Crystal & Space group & Functional & Calculated band gap [eV] & experimental value \\
\hline
CsZn4SbP2 & P4/mmm & HSE06 hybrid DFT & 0.0 & - \\
elpasolite Cs2NaLaCl6 & Fm-3m & DD-r²SCANH with spin-orbit coupling & 8.5 & - \\
double perovskite caesium silver indium bromide & Fm$\bar{3}$m & HSEsol & 1.2 & optical gap = 2.36 eV (powder, diffuse reflectance) \\
tetragonal BeSiO$_3$ & I$\bar{4}$2d & DD-r²SCANH & 9.9 & - \\
triclinic Mn$_4$FeCr$_3$F$_{20}$ & P$\bar{1}$ & HSE06 hybrid DFT & 2.9 & - \\
LiMn2Ti3O8 & R-3m & r2SCAN meta-GGA & 0.0 & - \\
rhombohedral Mg$_3$TeSe$_2$ & R3m & HSEsol & 2.5 & - \\
trigonal Tl$_2$HfF$_6$ & P$\bar{3}$m1 & HSE06 hybrid DFT & 6.0 & - \\
tetragonal CsLa$_2$I$_5$ & P4/mbm & r²SCAN+rVV10 & 0.3 & - \\
KNaPtAs2 & P21/c & HSE06 hybrid DFT & 1.2 & - \\
monoclinic Ta$_2$WOsGe$_2$ & C2 & r2SCAN meta-GGA & 0.0 & - \\
BaSiN2 & C2/c & HSE06 hybrid DFT & 3.4 & BaSiN2 (Cmce): band gap = 4.1 eV (powder, diffuse reflectance) \\
half-Heusler LiMgSb & - & HSE06 hybrid DFT & 1.7 & - \\
tetragonal dicesium telluride & I4$_1$/amd & DFT (PBE) & 1.2 & Cs2Te (Pnma): band gap = 3.3 eV \\
tetragonal (NH$_4$)$_2$(Br$_2$)Br$_2$ & I4/mmm & r²SCAN+rVV10 & 1.9 & - \\
tetragonal Rb$_2$KInF$_6$ & I4/m & DFT (PBE) & 5.3 & - \\